Simulation summary

At the PET-OMat-S (machine-learned potential) level, VNi7 (space group Fm-3m) (+1% biaxial strain in the (001) plane) shows a volume of 11.0 Å³/atom.
According to DD-r2SCANH, trigonal PbMn2F6 (space group P-31m) has a net magnetic moment μ of 1.11 μB/atom.
At the r2SCAN meta-GGA level, tetragonal Ta5W2 (space group I4/mmm) shows a volume of 17.4 Å³/atom.
According to SOGGA, Pt3Ag2Cu2 (space group C2/m) (on the lattice of Co3Ag2Cu2) has a DOS within ~0.2 eV of EF of 0.492 states/eV per atom.
According to mBEEF, hexagonal calcium iridate (CaIrO3) (space group P6322) (external pressure of 4 GPa) has a volume of 13.3 Å³/atom. Experiment gives CaIrO3 (Cmcm) at ambient pressure a volume of 11.30 Å³/atom (100 K, diffraction).
According to DFT-LDA, KFeO6Br (space group P312) (at 5 GPa) has a net magnetic moment μ of 0.22 μB/atom.
At the DFT-LDA level, rhombohedral Ca2Pd3As (space group R-3m) shows a DOS within ~0.2 eV of EF of 0.434 states/eV per atom.
According to MS1, tetragonal NbNO5 (space group P4/nmm) has a directional harmonic mean hole mass ⟨1/mh*⟩⁻¹ of 2.263 m₀.
According to HSE06 hybrid DFT, LuGa3 (space group I4/mmm) (remark: doubtful: it includes the strain energy of another functional's geometry) has a formation energy of -0.46 eV/atom. In experiments on LuGa3 (Pm-3m), the formation enthalpy is -209 kJ/mol (high-temperature direct synthesis calorimetry).
At the HISS level, orthorhombic triiron boride (Fe3B) (space group Pnma) ((010)-plane biaxial strain: +2%, cell clamped out of plane) shows a calculated E_gap of 0.00 eV.
At the OFR2 level, orthorhombic Zr5Tl (space group Cmmm) ((010) plane strained biaxially by +1.6%) shows a DOS within ~0.2 eV of EF of 1.210 states/eV per atom.
According to HSE03, HfReSe3Te (space group Pm) has a calculated E_gap of 0.00 eV.
According to DFT (PBEsol), cubic MnNi2Li (space group Fm-3m) (lattice fixed to that of MnPd2Li) has a mean nearest-neighbour distance of 2.603 Å and a mean Ni-site bond distance (CN = 8) of 2.603 Å.
According to PET-OMat-S (machine-learned potential), URuGa5 (space group P4/mmm) (remark: not the ground state; without LO-TO splitting) has a highest phonon wavenumber at q = 0 (without LO–TO splitting) of 251 cm-1.
At the r2SCAN+D3(BJ) level, monoclinic In3BN2Sb2 (space group Pm) shows a density ρ of 6.312 g/cm³, a mean nearest-neighbour distance of 2.183 Å, a lattice parameter a of 5.497 Å, a unit cell dimension b of 2.924 Å, a cell length c of 10.30 Å and an angle between the a and c axes of the conventional cell of 95.33 degrees.
At the DD-RSH-CAM level, rhombohedral carbon diselenide (CSe2) (space group R-3c) shows a calculated E_gap of 3.93 eV.
At the r2SCAN+rVV10+SOC level, orthorhombic CaY2Au2AgIn3 (space group Ima2) (remark: doubtful: it includes the strain energy of another functional's geometry) shows an E − E(Amm2 ordering) of -3.942 meV/atom.
At the DFT-LDA level, monoclinic germanium tetrafluoride (GeF4) (space group C2/c) shows a calculated E_gap of 4.81 eV.
At the rVV10 level, C18H12N4 (space group P-1) shows a volume of 10.5 Å³/atom. Experiment gives C18H12N4 (P-1) a volume of 11.19 Å³/atom (295 K, diffraction).
According to GFN1-xTB (tight binding), hcp rhodium has an E − E_fcc of 51.38 meV/atom.
At the DFT (PBEsol) level, rhombohedral sodium indate (NaInO2) (space group R-3m) (uniaxial strain ∥ [1-100]: -1.6%) shows a volume of 12.4 Å³/atom.
At the rSCAN level, orthorhombic tungsten mononitride (WN) (space group Pnma) shows a volume of 10.1 Å³/atom. As measured, WN (P-6m2) has a volume of 10.23 Å³/atom (diffraction).
According to HSE06 hybrid DFT, monoclinic In5Ga3P4As4 (space group Cm) has a lattice parameter a of 13.56 Å, a unit cell dimension b of 8.200 Å, a cell length c of 9.851 Å, a density ρ of 5.042 g/cm³, a mean nearest-neighbour distance of 2.469 Å and an angle between the a and c axes of the conventional cell of 133.5 degrees.
According to HSE06 hybrid DFT, RbCrVCl6 (space group P-31c) (+0.5% biaxial strain in the (0001) plane) has a strain perpendicular to the (0001) plane of -0.485 %.